## SbS (P-3m1)
PET-OMat-S+D3(BJ) (machine-learned potential) results
lowest optical phonon frequency at Γ (imaginary shown as negative): 20.61 cm⁻¹

## Li3BrICl (Cc), +1.5% biaxial strain parallel to (100)
r2SCAN results
longest Li bond length in the first coordination shell: 2.780 Å
relative change in the (100) interplanar spacing: -1.100 %

## TiTaW2Mo4 (R-3m)
PET-MAD-S 1.6 (machine-learned potential) results
remark: without LO-TO splitting
top zone-centre optical mode: 252 cm⁻¹

## LaCN2Br (P21/m)
LDA results
formation energy from the elements: -1.44 eV per atom

## perovskite KTaO3, [001], [110] shear strain component = +5.4%
r2SCAN results
remark: without LO-TO splitting
top zone-centre optical mode: 555 cm⁻¹
measured: unstrained KTaO3 (Pm-3m): highest zone-centre phonon = 546 cm⁻¹ (single crystal, 300 K, hyper-Raman scattering)

## TiV3C4 (Pmm2)
r2SCAN results
ρ: 4.405 g/cm3
average nearest-neighbor distance: 1.943 Å
cell parameter a: 3.211 Å
length of lattice vector b: 6.433 Å
cell parameter along the c axis: 4.540 Å
V–neighbour distance averaged over the 4 closest atoms: 1.944 Å

## YSi2 (P6/mmm)
r2SCAN results
atomic volume: 19.1 Å³/atom
measured: volume = 17.53 Å³/atom (diffraction)

## ZnGa4P4S (R3m), +1% biaxial strain parallel to (11-20)
HSE12 results
calculated band gap Eg: 2.45 eV